r2SCAN predicts that Ti$_2$ZnAl$_3$ [P6$_3$/mmc] has a density of 4.335 g/cm³, a mean distance to the nearest neighbour of 2.641 Å, a lattice constant a of 5.144 Å, a lattice constant c of 8.093 Å and a mean distance from the Ti site to its 16 nearest neighbours of 3.010 Å. HSE06 predicts that Cu2SnS3 [Imm2] (at 12 GPa) has a volume of 18 Å³ per atom. Measurements on Cu2SnS3 (Cc) at ambient pressure find a volume of 20.11 Å³/atom (diffraction). rVV10 predicts that LuH$_2$I [R$\bar{3}$m] has a hole mass (harmonic mean over directions) of 0.423 m_e, a shear modulus (Hill average) of 22.08 GPa, a Young's modulus (Hill average) of 56.08 GPa, an elastic constant C11 of 121.2 GPa and an elastic constant C12 of 34.10 GPa. PBEsol predicts that ordered NaMgAs$_{0.5}$Sb$_{0.5}$ [P4mm] (remark: doubtful) has a static dielectric constant of 19. r2SCAN gives ordered Cd$_{0.5}$Hg$_{0.25}$Zn$_{0.25}$Se$_{0.75}$S$_{0.25}$ [Pmm2] (+2.4% biaxial strain in the (001) plane) (remark: without LO-TO splitting) a highest zone-center phonon frequency of 265 cm⁻¹. HSE06 gives KNa$_2$P [Pmmn] a lattice constant a of 4.923 Å, a lattice constant b of 6.445 Å, a lattice constant c of 7.082 Å, a density of 1.715 g/cm³, a mean distance to the nearest neighbour of 3.062 Å and a mean distance from P to its 6 nearest neighbours of 2.941 Å. HISS+SOC gives GaAl3N2P2 [P3m1] a calculated band gap of 0.5 eV. r2SCAN predicts that CuBiS$_2$ [Pnma] (-1.6% uniaxial strain along [001]) has a volume of 22 Å³ per atom. In experiments on unstrained CuBiS2 (Pnma), the volume is 21.85 Å³/atom (diffraction). AM05 gives CuZn$_2$GaTe$_4$ [I$\bar{4}$2m] (-1.6% biaxial strain in the (100) plane) a volume of 27 Å³ per atom. HSE12s predicts that L12 MnNi$_3$ (+1% uniaxial strain along [110]) (remark: doubtful: the cell isn't fully relaxed) has a net magnetic moment of 1.9 μB per atom. Measurements on unstrained MnNi3 (Cu3Au type, Pm-3m) find a saturation moment per atom of 1.1 μB (0 K, ordered state). DD-r2SCANH predicts that ordered Mg$_{0.5}$Cd$_{0.5}$Se [P1] has a calculated band gap of 2.9 eV. PBEsol predicts that LaPtBiO$_6$ [P312] (remark: doubtful) has a hole mass (harmonic mean over directions) of 1.890 m_e. r2SCAN predicts that Ti3Pt3PbSi2 [Imm2] has a formation energy of -0.9 eV per atom. r2SCAN predicts that SrCa3Ag6Al2 [R3m] has a density of 5.708 g/cm³, a mean distance to the nearest neighbour of 2.946 Å, a lattice constant a of 5.822 Å, a lattice constant c of 27.03 Å and a mean distance from the Al site to its 6 nearest neighbours of 2.810 Å. SG4 gives Zr$_4$AuGa [I422] a density of states within about 0.4 eV of the Fermi level of 1.144 states/eV per atom. HSE06+BSE predicts that KYLuF7 [Amm2] (remark: doubtful) has a binding energy of the lowest direct exciton of 3.859 eV, an energy of the lowest bright exciton of 5.324 eV and a refractive index at 589 nm with excitons of 1.528.